Cr2GeO6 [P21]; r2SCAN+U+rVV10; volume: 9.4 Å³/atom
Li6Ca3Mg2O8 [R3m]; r2SCAN; volume: 10.1 Å³/atom
Ag3Au2In5Se10 [P1]; r2SCAN+rVV10; shear modulus: 10.8 GPa; Young's modulus: 29.6 GPa
LiIrF4 [I-42m]; r2SCAN+U; volume: 11.4 Å³/atom
Nb5TcSi2 [I4/mcm]; r2SCAN; energy of formation: -0.40 eV/atom
KNiCrF6 [P4/nmm]; PBE; volume: 13.9 Å³/atom
CeCr2Si2C [P4/mmm]; PBE; largest atomic moment: 0.27 μB; magnetisation: 0.00 T; size of the spin polarisation at Fermi level: 0.0 %; lead of parallel spins over the best other order: -2 meV per magnetic atom
Sr2Mn2O5 [Ama2]; r2SCAN+U; largest atomic moment: 3.05 μB; magnetisation: 0.00 T; lead of parallel spins over the best other order: -150.1 meV per magnetic atom; vs measured: Sr2Mn2O5 (Pbam): ordered moment 3.44 μB (for Mn, at 20 K, by neutron diffraction, on a powder)
Li4CuCl5 [P2/m]; r2SCAN; volume: 17.3 Å³/atom
Co2(TeO3)Cl2 [P2_1/m]; r2SCAN+U+rVV10; net moment: 0.00 μB/atom
ClO2F [P1]; r2SCAN+rVV10; volume: 16.1 Å³/atom
LaLu3IrAu3 [Pm]; r2SCAN; net moment: 0.00 μB/atom